DFT results

Q: What does DFT-PBE give for Ga2AlN2P (space group I-4m2)?
A: The volume per atom is 14 Å3/atom.

Q: What does PET-OMat-S (machine-learned potential) give for trigonal MnNbP2 (space group P-3m1)?
A: The volume per atom is 15 Å3/atom.

Task: estimate the DFT-PBE result for monoclinic Hf2S3O (space group P21).
Answer: volume per atom 19 Å3/atom

Q: What does DFT-PBE give for tetragonal ordered CdSe0.5S0.5 (space group P-4m2)?
A: The volume per atom is 28 Å3/atom.

Task: estimate the MACE-MPA-0 (machine-learned potential) result for monoclinic ZrHfTi2N4 (space group C2/m).
Answer: volume per atom 11 Å3/atom

Q: What does DFT-PBEsol give for In3P2Sb (space group P3m1)?
A: The volume per atom is 28 Å3/atom.

Task: estimate the DFT (LDA) result for FeSi-type RuSi (space group P213).
Answer: volume per atom 13 Å3/atom

Task: estimate the DFT (r2SCAN) result for tetragonal magnesium dihydride.
Answer: volume per atom 10 Å3/atom
In experiments on it, the volume is 10.27 Å³/atom (diffraction).

Q: What does DFT-PBEsol give for orthorhombic SnSi2Ge3 (space group Cmc21)?
A: The volume per atom is 23 Å3/atom.

Task: estimate the PBEsol+D3 result for Na2Ag2SeTe (space group P4mm).
Answer: volume per atom 22 Å3/atom

Q: What does Stillinger-Weber (force field) give for zinc-blende ZnS?
A: The volume per atom is 20 Å3/atom.
In the lab, it shows a volume of 19.78 Å³/atom (diffraction).

Task: estimate the DFT-PBEsol result for KRbY2Cd2As4 (space group Cm).
Answer: volume per atom 26 Å3/atom